DFT results

[WC] LiAg, (10-10) thin film, around 8 Å in thickness: work function φ = 3.44 eV
[DFT (PBEsol)] L12 LaSn3(111) (Pm-3m), 13.7 Å slab: work function φ = 3.71 eV
[DFT (PBEsol)] C54 TiSi2(001), 8.5 Å slab: work function φ = 3.77 eV; vs observed: TiSi2 (Fddd): work function = 4 eV (approximate mid-value of reported values)
[DFT (PBE)] W2MoSi6(100) (C2/m), 15.7 Å slab: work function φ = 4.48 eV
[DFT (PBEsol)] CaSi, (001) thin film, around 10 Å in thickness: work function φ = 3.47 eV
[PBE+D3(BJ)] SnCuO2 (P4mm), isolated sheet, 3-layer stack (remark: doubtful): work function φ = 5.17 eV
[r2SCAN+rVV10] FeCoNi (P3m1), (11-20) surface, 6.3 Å film: work function φ = 4.26 eV
[DFT (PBE)] YVSi2(010) (Pmc21), 10.8 Å slab: work function φ = 3.16 eV
[DFT (PBE)] Ge2SSe, neutral Se-on-Ge antisite (next to 1 S and 2 Se) in a sheet, 32-atom cell: work function φ = 4.27 eV
[WC] rock-salt LuS (Fm-3m), (110) surface, 5.6 Å film: work function φ = 2.66 eV
[DFT (PBEsol)] Li2ZnGe(110) (F-43m), 6.5 Å slab: work function φ = 3.96 eV
[DFT (PBEsol)] MgZrSb2 (R-3m), (11-20) surface, 6.0 Å film: work function φ = 4.48 eV
[DFT (PBE)] TaNbCN(010) (Cm), 9.0 Å slab: work function φ = 4.16 eV
[DFT (PBE)] orthorhombic FeTe2(010), 9.2 Å slab (remark: doubtful): work function φ = 4.70 eV
[DFT (PBEsol)] AgCuAl2 (R3m), (11-20) surface, 4.3 Å film: work function φ = 4.05 eV
[PBE+D3(BJ)] 2H-TaS2 (P63/mmc), isolated sheet, 4-layer stack: work function φ = 5.93 eV; vs observed: TaS2 (P63/mmc): work function = 5.6 eV
[DFT (PBEsol)] WMo2Si6, (001) film, about 10 Å thick ({100} on the underlying tetragonal axes), with Ti for the outermost Mo: work function φ = 4.44 eV
[DFT (LDA)] modderite (CoAs), (001) slab, 5.9 Å slab: work function φ = 4.99 eV
[DFT (r2SCAN)] TaNb2C3(010) (Immm), 4.4 Å slab: work function φ = 3.21 eV
[DFT (PBEsol)] ZrMoN2(11-20) (P-6m2), 8.9 Å slab: work function φ = 3.77 eV
[DFT (PBEsol)] Ag2GeO3 (Pmmn), (100) surface, 7.6 Å film: work function φ = 5.40 eV
[DFT (PBEsol)] ordered RuP0.5As0.5(010) (Pmn21), 11.2 Å slab: work function φ = 4.67 eV
[r2SCAN+D3(BJ)] rutile IrO2(110), 9.5 Å slab: work function φ = 5.99 eV
[DFT (PBE)] Ni2Cu3, (001) thin film, around 13 Å thick, {110} surface in the parent cubic setting, substitutional Pt on the outermost Ni sites: work function φ = 5.31 eV